Calculated properties

At the r2SCAN meta-GGA level, MoRu5 (Cmmm) (-1% biaxial strain in the (001) plane) shows a volume of 14 Å³ per atom.

According to r2SCAN+D3(BJ), C12H16Cl4N2O6Pt (P-1) (at 8 GPa) (remark: without LO-TO splitting) has a maximum zone-center phonon frequency (no LO-TO splitting) of 3682 cm-1.

According to MACE-MPA-0 (machine-learned potential), ZrPt7 (#139) has a volume of 16 Å³ per atom.

According to HISS, tetragonal CHN (pressurized to 1 GPa) has a computed E_g^dir of 9.275 eV.

According to DFT (PBEsol), pyrite IrO2 ((001) plane strained biaxially by +3%, remaining dimensions unchanged) has a density of states within about 0.4 eV of the Fermi energy of 0.647 states/eV per atom, a strain-induced change in total energy of 36.40 meV/atom and a mean biaxial stress (tension positive) of 19.25 GPa.

According to r2SCAN meta-GGA, LaAuO2 (#13) has a hole conductivity effective mass (directional harmonic mean) of 0.479 m_e.

According to PET-OMAD-S (machine-learned potential), BeCu2TiSe4 (#121) has a Voigt–Reuss–Hill shear modulus of 16.83 GPa, an aggregate Young's modulus Y (VRH) of 46.94 GPa, a C11 of 91.83 GPa, a C12 of 74.64 GPa, a C13 of 63.13 GPa and a C33 of 84.04 GPa.

According to r2SCAN meta-GGA, HfZrNb2Ga2 (#107) has a density of states within about 0.4 eV of the Fermi energy of 0.737 states/eV per atom and a relative energy E_rel (reference: P4/mmm ordering) of -0.005 meV/atom.

According to DFT (PBEsol), Co2PdSiO4 (Fmm2) has a net spin moment of 0.7 Bohr magnetons per atom.

According to optB86b-vdW, C18H12CuS12 (P-1) (remark: doubtful: it includes the strain energy of another functional's geometry) has a formation energy of 0.0 eV atom⁻¹.

At the PET-OMAD-S (machine-learned potential) level, Cu6Ga2BiSb (P-6m2) shows a lowest ω_opt(Γ) (< 0 if imaginary) of -51.61 cm-1.

According to HSE06+D3(BJ), C10Br8N2 (#14) has a computed E_g^dir of 3.452 eV and a hole conductivity effective mass (directional harmonic mean) of 3.484 m_e.

At the rMS-RPBEl level, Mn3IrRhS8 (#8) (pressurized to 4 GPa) shows a net spin moment of 0.8 Bohr magnetons per atom.

Experimentally, Ti6O (P-31c) has a volume of 15.49 Å³/atom (diffraction). At the GFN1-xTB (tight binding) level, Ti6O (#163) shows a volume of 16 Å³ per atom.

According to EAM (force field), Cu7Ag (#187) (-1.5% equibiaxial strain in (10-10)) has a volume of 12 Å³ per atom.

Measurements on FeCoNi (alloy, Fm-3m) find a bulk modulus of 177 GPa (from single-crystal sound velocities). According to DFT (PBEsol), FeCoNi (Pnma) has a bulk modulus of 222 GPa.

According to PET-OMAD-S (machine-learned potential), Cu3PS4 (P-43m) has a formation energy of -0.3 eV atom⁻¹.

At the MACE-MPA-0 (machine-learned potential) level, Sc5AsS4 (#71) (remark: without LO-TO splitting) shows a maximum zone-center phonon frequency (no LO-TO splitting) of 287 cm-1.

At the DFT (PBEsol) level, LaIn2BiSe4 (#10) (-2.4% equibiaxial strain in (010)) shows a strain-induced change in total energy of 7.153 meV/atom and a mean biaxial stress (tension positive) of -1.780 GPa.

Measurements on CaPtO3 (Cmcm) find a volume of 11.40 Å³/atom (diffraction). At the r2SCAN+rVV10 level, CaPtO3 (#186) shows a volume of 14 Å³ per atom.

According to HSE06 hybrid DFT, TiPd2 (I4/mmm) (+1.5% uniaxial strain along [100]) has a density of states within about 0.2 eV of the Fermi energy of 0.403 states/eV per atom and a Fermi-surface average of v_F of 4.946 10⁵ m/s.

At the HSE12 level, Lu3CP (#63) (in the Sc3CP lattice) shows a density of states within about 0.2 eV of the Fermi energy of 0.327 states/eV per atom.

At the PET-OMAD-S (machine-learned potential) level, CaPtGa6 (#123) shows a Voigt–Reuss–Hill shear modulus of 19.48 GPa, an aggregate Young's modulus Y (VRH) of 53.62 GPa, a C11 of 91.36 GPa, a C12 of 52.92 GPa, a C13 of 66.80 GPa and a C33 of 99.27 GPa.

At the HSE06 hybrid DFT level, Sc2CoAs (#38) (remark: without LO-TO splitting) shows a maximum zone-center phonon frequency (no LO-TO splitting) of 275 cm-1.

At the DFT (PBEsol) level, PbCdSnTe3 (#44) shows a computed band gap of 0.0 eV.

At the PBEsol+SOC level, Ni4SnSb (#99) (applied [001]–[110] shear of +4.5%) shows a density of states within about 0.2 eV of the Fermi energy of 0.711 states/eV per atom.

According to PET-MAD-S 1.6 (machine-learned potential), Ti3NbCu2 (#123) has a C44 of 68.22 GPa and a Voigt-Reuss-Hill Poisson ratio ν_VRH of 0.373.

At the BEEF-vdW level, Ti3NiS6 (#148) ((0001) plane strained biaxially by +1.6%, remaining dimensions unchanged) shows a density of states within about 0.2 eV of the Fermi energy of 0.408 states/eV per atom, a strain-induced change in total energy of 4.481 meV/atom and a mean biaxial stress (tension positive) of 2.789 GPa.

According to HSEsol, Ti8Cr (#139) has a density of states within about 0.2 eV of the Fermi energy of 1.175 states/eV per atom.

Experiment gives Mn3Ge (D0_19, P63/mmc) an ordered moment of 2.4 μB (for Mn, 77 K, composition Mn3.4Ge). According to DFT (PBEsol), Mn3Ge (Pm-3m) (spins up-up-down) has a Fermi-surface average of v_F of 2.453 10⁵ m/s, a spin polarization near E_F of -10.62 % and a largest atomic spin magnetic moment of 2.684 μB.

At the SevenNet-l3i5+D3(BJ) (machine-learned potential) level, La2CI2 (#164) shows a lowest ω_opt(Γ) (< 0 if imaginary) of 46.84 cm-1.

According to N12-SX, Sr2BiSbO6 (#148) has a computed band gap of 3.5 eV.